First-principles data

With PBE+D3(BJ), we obtain for W3MoS8 (Imm2) a lattice constant a of 3.153 Å, a lattice constant b of 24.25 Å, a lattice constant c of 5.462 Å, a density of 7.187 g/cm³, a mean distance to the nearest neighbour of 2.405 Å and a shortest distance from Mo to its first shell of neighbours of 2.402 Å.
With PBE+D3(BJ), we obtain for Al4PAs3 (P-4m2) a transverse speed of sound in a polycrystal of 3.561 km/s and an elastic Debye temperature of 419.6 K.
Calculations on CoCu (Cmmm) with GGA-PBEsol yield a density of states within about 0.2 eV of the Fermi level of 1.008 states/eV per atom, a mean Fermi velocity of 3.162 10⁵ m/s, a spin polarisation near the Fermi level of -66.50 % and a largest spin moment on one atom of 1.550 μB.
Calculations on CoNiGeSi (Pmmm) (at 3 GPa) with LDA yield a density of states within about 0.2 eV of the Fermi level of 0.567 states/eV per atom and a mean Fermi velocity of 4.694 10⁵ m/s.
With SevenNet-l3i5 (machine-learned potential), we obtain for HfZrVNb2N5 (Imm2) a shear modulus (Hill average) of 73.69 GPa, a Young's modulus (Hill average) of 202.1 GPa, a Poisson's ratio (Hill average) of 0.371, a longitudinal speed of sound in a polycrystal of 6.424 km/s, a transverse speed of sound in a polycrystal of 2.909 km/s and an elastic Debye temperature of 439.1 K.
With r²SCAN, we obtain for Sc2GaAlO6 (Cm) a lattice constant a of 11.81 Å, a lattice constant b of 3.060 Å, a lattice constant c of 6.377 Å, a density of 4.254 g/cm³, a mean distance to the nearest neighbour of 1.924 Å and a β of the conventional cell of 106.9 °.
Calculations on SnGe2Si2 (R3m) (at 1 GPa) with PET-OMat-S (machine-learned potential) yield a volume of 24 Å³/atom.
With PET-OMAD-S+D3(BJ) (machine-learned potential), we obtain for tungsten sulfoselenide (Cm) (+2% biaxial strain in the (001) plane) a volume of 18 Å³/atom.
Calculations on zinc metasilicate (R3c) with GGA-PBE yield a volume of 9 Å³/atom. As measured, ZnSiO3 (C2/c) has a volume of 11.05 Å³/atom (diffraction).
Calculations on Li2TiGeO5 (P4/nmm) (at 10 GPa) with GGA-PBEsol yield a lattice constant a of 6.560 Å, a lattice constant c of 4.107 Å, a density of 4.028 g/cm³, a mean distance to the nearest neighbour of 1.779 Å, a shortest distance from Ge to its first shell of neighbours of 1.735 Å and a longest distance from Ge to its first shell of neighbours of 1.735 Å. Experimentally, Li2TiGeO5 (P4/nmm) at ambient pressure has a = 6.611, c = 4.437 Å (X-ray powder diffraction).
With r²SCAN, we obtain for Al2AsSb (P-4m2) a volume of 26 Å³/atom.
With GGA-PBE, we obtain for Pt5Ni3 (Cmm2) (+1% biaxial strain in the (100) plane) a lattice constant a of 5.407 Å, a lattice constant b of 7.696 Å, a lattice constant c of 5.480 Å, a density of 16.77 g/cm³, a mean distance to the nearest neighbour of 2.647 Å and a shortest distance from Ni to its first shell of neighbours of 2.601 Å.